| formula | symmetry | case | functional | remark | atomic volume [Å3/atom] | experiment |
|---|---|---|---|---|---|---|
| Ti5Cu3 | No. 123 | - | r2SCAN | - | 15 | - |
| Ba4MgTe5 | No. 166 | - | LDA | - | 37 | - |
| In2GaAs3 | No. 44 | - | PBEsol | - | 26 | - |
| Na2CdSnTe4 | No. 82 | - | r2SCAN | - | 38 | - |
| Ti2Pt2GePb | R3m | - | rev-vdW-DF2 | - | 20 | - |
| Ba3SrTa2O9 | P-3m1 | +2.4% biaxial strain in the (10-10) plane | r2SCAN | - | 16 | unstrained Ba3SrTa2O9 (P63/mmc): volume 16.34 Å³/atom (diffraction) |
| NaRuF6 | No. 148 | - | r2SCAN | doubtful: two programs disagree under PBEsol | 15 | - |
| CaAg3Si | No. 107 | - | PET-OMat-S (machine-learned potential) | - | 21 | - |
| rock-salt GaTe | Fm-3m | -2% uniaxial strain along [111] | rMS-RPBEl | - | 25 | unstrained GaTe (C2/m): volume 29.94 Å³/atom (diffraction) |
| SiC (silicon carbide) | No. 187 | ε_[11-20] = +0.5%, uniaxial | r2SCAN+rVV10 | - | 14 | unstrained SiC (R3m): volume 10.33 Å³/atom (diffraction) |
| Ta3Fe3Ni3Al2Ga | No. 44 | - | SevenNet-0 (machine-learned potential) | - | 13 | - |
| Rb4HCl2Br | P2/m | - | vdW-DF3-opt1 | - | 34 | - |